First-principles data

r²SCAN run on Co2Pt2Ni3 (space group R-3m, #166), -3.6% [1-100] uniaxial strain finished: density of states N(E) averaged over approximately E_F ± 0.2 eV = 0.995 states/eV per atom, spin polarization near the Fermi level = -70.03 %, highest spin moment of any atom = 2.076 μB, ΔE vs. the undeformed cell = 15.09 meV per atom, uniaxial stress σ (positive in tension) = -10.33 GPa
r²SCAN run on Bi2VAsO8 (space group I-4, #82), at the lattice parameters of Y2VAsO8 finished: average nearest-neighbor distance = 1.814 Å, Bi-site bond length averaged over the 8 nearest neighbours = 2.380 Å
MACE-MPA-0 (machine-learned potential) run on BaMgZnBi2 (space group Cmc21, #36) finished: K_0 = 33 GPa
r²SCAN run on Sc2InSe (space group P63/mmc, #194) finished: K_0 = 74 GPa
GGA-PBEsol run on RbScHf2O6 (space group P4/mmm, #123) finished: lowest zone-center optical phonon frequency (negative if imaginary) = -168.7 cm⁻¹, mean high-frequency relative permittivity = 4.509, mean long-wavelength refractive index = 2.123
HSE06+BSE run on CaO (space group Pm-3m, #221) finished: binding energy of the first direct exciton = 0.378 eV, spectral position of the lowest-energy bright exciton = 4.426 eV, n at 589 nm including e–h interaction = 2.159; vs experiment: CaO (lime, Fm-3m): refractive index 1.838 (at 589 nm)
BEEF-vdW run on AgCo4Ni3 (space group P3m1, #156) finished: average volume per atom = 12 Å³ per atom
GGA-PBEsol run on AgAl (space group Pm-3m, #221) finished: average volume per atom = 16 Å³ per atom; vs experiment: AgAl (R-3m): volume 17.18 Å³/atom (diffraction)